DFT results

Within MACE-MPA-0 (machine-learned potential), trigonal MgZnO2 (P3m1, No. 156) is found to have a bulk modulus K of 126 GPa.
Within PET-OMat-S (machine-learned potential), trigonal In4Y2ScAlN8 (P3m1, No. 156) is found to have a bulk modulus K of 121 GPa.
Within PET-OMat-S (machine-learned potential), tetragonal Pd3Pt5 (I4/mmm, No. 139) is found to have a bulk modulus K of 214 GPa.
monoclinic Pd2PtNi3Ge2Si (Pm, No. 6) was studied in PET-OMat-S (machine-learned potential), where its bulk modulus K equals 164 GPa.
Within GGA-PBEsol, monoclinic CoAl7 (P2/m, No. 10) is found to have a bulk modulus K of 100 GPa.
Within GGA-PBE, monoclinic CdZnNb2O7 (C2, No. 5) is found to have a bulk modulus K of 77 GPa.
orthorhombic BiSbO2Br2 (Imma, No. 74) was studied in SevenNet-l3i5+D3(BJ) (machine-learned potential), where its bulk modulus K equals 37 GPa.
Cd3ZnS2Te2 (Cmm2) was studied in Stillinger-Weber (force field), where its bulk modulus K equals 57 GPa.
GaAl2N2As (I-4m2) was studied in PET-OMat-S (machine-learned potential), where its bulk modulus K equals 119 GPa.
triclinic YTaBr5Cl3 (P1, No. 1) was studied in PET-OMat-S+D3(BJ) (machine-learned potential), where its bulk modulus K equals 11 GPa.
trigonal Ga3AlIn2N6 (P31m, No. 157) was studied in GGA-PBEsol, where its bulk modulus K equals 169 GPa.
rhombohedral MgScGaO4 (R3m, No. 160) was studied in GGA-PBEsol, where its bulk modulus K equals 168 GPa.
Within PET-OMat-S (machine-learned potential), tetragonal CoPt3Ni2 (P4/mmm, No. 123) is found to have a bulk modulus K of 195 GPa.
Within SevenNet-l3i5+D3(BJ) (machine-learned potential), monoclinic Hf3ZrN4Cl4 (Cm, No. 8) is found to have a bulk modulus K of 59 GPa.
Within GGA-PBEsol, cubic RbKNiF6 (F-43m, No. 216) is found to have a bulk modulus K of 21 GPa.
Within PET-MAD-S 1.6 (machine-learned potential), monoclinic Al6P3Sb2As (C2, No. 5) is found to have a bulk modulus K of 65 GPa.
Within r²SCAN, AlInN2 (P-4m2) is found to have a bulk modulus K of 173 GPa.
Within PET-MAD-S 1.6 (machine-learned potential), Al2InGa3N6 (P31m) is found to have a bulk modulus K of 186 GPa.
tetragonal Fe2SeO6 (P42/mnm, No. 136) was studied in SevenNet-0 (machine-learned potential) (remark: not the ground state), where its bulk modulus K equals 164 GPa.
triclinic Na8TeSeO10 (P1, No. 1) was studied in MACE-MPA-0 (machine-learned potential), where its bulk modulus K equals 52 GPa.
Within GGA-PBEsol, Ga4PSb3 (Amm2) is found to have a bulk modulus K of 57 GPa.
Within PET-OMat-S (machine-learned potential), triclinic Si9Ge3N16 (P1, No. 1) is found to have a bulk modulus K of 202 GPa.
tetragonal FeCoNi (I4mm, No. 107) was studied in MACE-MPA-0 (machine-learned potential), where its bulk modulus K equals 173 GPa. In the lab, FeCoNi (alloy, Fm-3m) shows a bulk modulus of 177 GPa (from single-crystal sound velocities).
orthorhombic In3Al2As5 (Imm2, No. 44) was studied in GGA-PBEsol, where its bulk modulus K equals 62 GPa.